Compound, Space group, Case, Functional, Result, lab value
NbRuO4, #14, -, PBEsol, maximum atom-resolved spin moment 0.214 μ_B, -
MoTiCN, #160, -, LDA, E_f -1.13 eV per atom, -
SrGe6N8, #44, at the lattice parameters of SrSi6N8, HSE06@PBE, theoretical bandgap energy 4.09 eV, -
Ga3In2P4As, #44, -, PBE, harmonic mean of the directional hole effective masses 0.127 m₀, -
ordered Cd0.5Zn0.5S, #160, under biaxial strain of -3% in the (0001) plane, Stillinger-Weber (force field), atomic volume 21.3 Å^3/atom, -
Au2C, P42/mnm, -, r2SCAN, average DOS within approximately ±0.2 eV of the Fermi level 0.714 states/eV per atom, -
NbNaS2, #194, under biaxial strain of -1.5% in the (11-20) plane, PBEsol, atomic volume 17.1 Å^3/atom, unstrained NbNaS2 (P63/mmc): volume = 17.81 Å³/atom (diffraction)
Hf2VNb3N6, P3m1, -, LDA, E_f -1.67 eV per atom, -